{"compound": "CoGe", "space_group": "Pnma, no. 62", "method": "optB88-vdW", "calculated band gap [eV]": 0.00, "lab value": "CoGe (P213): band gap = 0 eV (metallic, no gap)"}
{"compound": "Ge₂Si", "space_group": "I4₁/amd, no. 141", "system": "+1% isotropic strain within the (110) plane", "method": "MS2", "calculated lowest direct band-gap energy E_dir [eV]": 0.851}
{"compound": "VCu₂BaS₄", "space_group": "I222, no. 23", "method": "PBEsol", "net magnetization [μB/atom]": 0.12}
{"compound": "GaYCO", "space_group": "R3̄m, no. 166", "system": "constrained to the ScGaCO lattice", "method": "HSE06", "remark": "without LO-TO splitting", "ω_max(Γ) [cm⁻¹]": 776}